Computed values

HSE06 hybrid DFT predicts that ordered K1.25Na0.75O (P-42m, no. 111) has an average volume per atom of 18.8 A^3/atom. r2SCAN meta-GGA predicts that LiYSe2 (I41/amd) has an average volume per atom of 23.4 A^3/atom. DFT (PBE) predicts that Li4V2O7 (C2/m, no. 12) has an average volume per atom of 13.9 A^3/atom. r2SCAN meta-GGA predicts that Zr5Sb3 (P63/mcm) has an average volume per atom of 22.6 A^3/atom. r2SCAN meta-GGA gives Ir2Cu3Au3Be4 (P4/mmm, no. 123) an average volume per atom of 12.3 A^3/atom. r2SCAN+U gives BaNi(TeO3)2 (P-3) an average volume per atom of 19.9 A^3/atom. DFT (PBE) predicts that TmAuSi (P6_3/mmc, no. 194) has an average volume per atom of 20.2 A^3/atom. r2SCAN meta-GGA predicts that RbPdAuCl4 (P2/c) has an average volume per atom of 30.6 A^3/atom. r2SCAN meta-GGA gives Li7B2 (P-6m2) an average volume per atom of 16.5 A^3/atom. r2SCAN meta-GGA gives Ca3Mg3Sb4 (P3m1) an average volume per atom of 30.0 A^3/atom. r2SCAN meta-GGA gives TmPt4Ag (F-43m, no. 216) an average volume per atom of 17.5 A^3/atom. r2SCAN meta-GGA gives ZrMnFePt5 (I4mm, no. 107) an average volume per atom of 15.3 A^3/atom. r2SCAN meta-GGA predicts that Ti3FeB5 (Cmcm, no. 63) has an average volume per atom of 9.3 A^3/atom. r2SCAN meta-GGA predicts that ZnBeGa2Te5 (P1, no. 1) (NSP calculation) has an average volume per atom of 29.0 A^3/atom. r2SCAN meta-GGA predicts that nickel indium sulfide (P-3m1, no. 164) has an average volume per atom of 23.0 A^3/atom. HSE06+D3 predicts that ScCrS3 (P6_322, no. 182) has an average volume per atom of 18.4 A^3/atom. DFT (PBE) gives Na2PtP2 (Cmcm, no. 63) an average volume per atom of 20.4 A^3/atom. r2SCAN+rVV10 gives lithium fluoride (P6_3/mmc, no. 194) an average volume per atom of 9.2 A^3/atom. Experiment gives LiF (Fm-3m) a volume of 8.17 Å³/atom (diffraction). r2SCAN meta-GGA gives niobium trifluoride (Ibam, no. 72) an average volume per atom of 17.4 A^3/atom. DFT (PBEsol) predicts that Li5Cu9Al2Si4 (P-4m2) has an average volume per atom of 11.9 A^3/atom. r2SCAN meta-GGA gives lithium aluminum disulfide (P2_12_12_1, no. 19) an average volume per atom of 20.5 A^3/atom. r2SCAN meta-GGA predicts that Gd4Ga2O (I4/mmm, no. 139) has an average volume per atom of 23.9 A^3/atom. DFT (PBE) gives Sc5Al9Si4 (C2/m, no. 12) an average volume per atom of 17.3 A^3/atom. rev-vdW-DF2 predicts that NbSeI (F-43m, no. 216) has an average volume per atom of 26.3 A^3/atom. When it is measured, the volume is 26.11 Å³/atom (diffraction). DFT (PBE) predicts that YZn12 (I4/mmm, no. 139) has an average volume per atom of 15.7 A^3/atom. When YZn12 (I4/mmm) is measured, the volume is 15.73 Å³/atom (diffraction). r2SCAN meta-GGA gives Y2Sc3Cu5Ge5 (R3m, no. 160) an average volume per atom of 17.5 A^3/atom. r2SCAN+U predicts that InCrCl3 (C2/c) has an average volume per atom of 25.0 A^3/atom. r2SCAN meta-GGA gives rubidium orthovanadate (I-43m, no. 217) an average volume per atom of 20.3 A^3/atom. r2SCAN meta-GGA gives SnTaS3 (Pma2, no. 28) an average volume per atom of 23.1 A^3/atom. DFT-LDA gives Ni2SiP3 (Pm, no. 6) an average volume per atom of 13.2 A^3/atom. r2SCAN meta-GGA gives SmZrSb (I4/mmm, no. 139) an average volume per atom of 26.3 A^3/atom. r2SCAN meta-GGA gives D03 Ni3Sb an average volume per atom of 12.6 A^3/atom. In the lab, Ni3Sb (Pmmn) shows a volume of 13.02 Å³/atom (diffraction).